First-principles data

Cs₃Ir₂H₉ in R3̄c; r2SCAN; calculated band gap 2.76 eV
BiInSe₃ in R3m; r²SCAN+rVV10; calculated band gap 1.02 eV [experimental value: BiInSe3 (alloy, R-3m): band gap 0.85 eV (film, optical)]
Li2Ca2MgSn2Te6 in R3m; r²SCAN+rVV10; calculated band gap 1.04 eV
NaBa4SiS4 in I-4; HSE06; calculated band gap 1.91 eV
Gd₆Y₆Mg₃Al₁₀Si₆O₄₈ in R3̄; HSE06; calculated band gap 5.56 eV
Ba₆Ge₁₄OsSi₉O₅₄ in Pm; HSE06; calculated band gap 2.84 eV
PtGe in P63/mmc; r2SCAN; calculated band gap 0.00 eV [experimental value: PtGe (phase not stated): band gap 0 eV (a metal, no gap)]
LiHgCdInS₄ in P2/m; HSE06+D3; calculated band gap 2.09 eV